Formula & Symmetry & Case & Functional & Remark & Result & experiment \\
\hline
tetragonal UAsS & I4/mmm, #139 & - & r2SCAN meta-GGA & doubtful; without LO-TO splitting & highest-frequency Γ mode without LO–TO splitting 252 cm^-1 & - \\
monoclinic Ga$_{2}$AlAs$_{3}$ & Cm, #8 & - & r2SCAN meta-GGA & - & mean atomic volume 23 Å³/atom & - \\
tetragonal Y$_{2}$Pd$_{2}$In & P4/mbm, #127 & lattice parameters set to Np$_{2}$Pd$_{2}$In values & DFT (PBEsol) & - & mean nearest-neighbour distance 2.810 Å; ⟨d$_{NN}$⟩ (Y site, 6-fold coordination) 2.922 Å & - \\
tetragonal HfAu$_{5}$Zn$_{4}$ & P4/mmm, #123 & -1% biaxial strain parallel to (001) & DFT (PBEsol) & - & mean atomic volume 16 Å³/atom & - \\
tetragonal FeCu$_{3}$ & I4/mmm, #139 & - & r2SCAN+rVV10 & - & calculated E$_{gap}$ 0.0 eV & - \\
monoclinic MgGeIn$_{2}$Sb$_{2}$O$_{8}$ & Cm, #8 & - & GAM & doubtful: it includes the strain energy of another functional's geometry & formation energy per atom -1.3 eV per atom & - \\
orthorhombic HfZr$_{2}$Pt$_{2}$NiAl$_{3}$ & Ima2, #46 & - & SevenNet-l3i5 (machine-learned potential) & - & formation energy per atom -0.9 eV per atom & - \\
trigonal TiNb$_{3}$S$_{4}$Se$_{4}$ & P3m1, #156 & - & vdW-DF-cx & - & density of states within about 0.4 eV of the Fermi energy 0.637 states/eV per atom; maximum spin magnetic moment on a single atom 0.002 μ_B & - \\
monoclinic Ta$_{4}$ReTe$_{10}$ & Cm, #8 & -1% biaxial strain parallel to (001) & r2SCAN+rVV10 & - & maximum first-shell Re–neighbour separation r$_{max}$ 2.720 Å; ε$_{zz}$ (z normal to the (001) plane) 0.859 % & - \\
La2Ir4GaSn3 & P-4m2 & - & r2SCAN meta-GGA & - & density of states within about 0.2 eV of the Fermi energy 0.636 states/eV per atom & - \\
trigonal NaCaLaBr$_{6}$ & P3, #143 & - & MACE-MPA-0 (machine-learned potential) & - & mean atomic volume 29 Å³/atom & - \\
ScAuGa & P-62m & - & r2SCAN meta-GGA & - & formation energy per atom -0.8 eV per atom & - \\
MgCd6Te7 & R3m & - & HSE06 hybrid DFT & - & calculated minimum direct energy gap 1.676 eV & - \\
33R-carborundum & - & -2.4% biaxial strain parallel to (10-10) & DFT (PBEsol) & - & mean atomic volume 10 Å³/atom & unstrained SiC (P3m1): volume 10.35 Å³/atom (diffraction) \\
cubic AuSnBi & F-43m, #216 & - & BEEF-vdW & - & density of states within about 0.2 eV of the Fermi energy 0.447 states/eV per atom; mean Fermi speed 6.965 10⁵ m/s; relative total energy (I4mm phase taken as zero) -27.04 meV per atom & - \\
monoclinic AuAg$_{2}$Sn$_{4}$ & C2/m, #12 & - & DFT-LDA & doubtful: it includes the strain energy of another functional's geometry & formation energy per atom -0.1 eV per atom & - \\